Dy3FeGaS7 (P63): calculated and measured properties

Lattice constant a
- measured: 9.595 Å (293 K, X-ray diffraction)
- measured: 9.613 Å (powder XRD)
- calculated, PBE: 9.47 Å

Lattice constant c
- measured: 6.111 Å (293 K, X-ray diffraction)
- calculated, PBE: 6.21 Å

Volume
- measured: 20.30 Å³/atom (293 K, diffraction)
- calculated, PBE: 20.09 Å³/atom
- calculated, r2SCAN: 20.46 Å³/atom